According to DFT (r2SCAN), CsCl-type LuAu ((001) in-plane biaxial strain of +1.5%) has a volume of 21.8 Å³/atom. In experiments on unstrained LuAu (Pm-3m), the volume is 21.35 Å³/atom (diffraction).

At the CHGNet 0.3.0 (machine-learned potential) level, CsCl-type LaZn shows a volume of 26.5 Å³/atom. Experimentally, it has a volume of 26.37 Å³/atom (diffraction).

At the r2SCAN+rVV10 level, trigonal Zr2VCN2 (space group P3m1) shows a volume of 11.1 Å³/atom.

According to DFT (LDA), cubic Pb4SeS3 (space group Pm-3m) has a volume of 25.5 Å³/atom.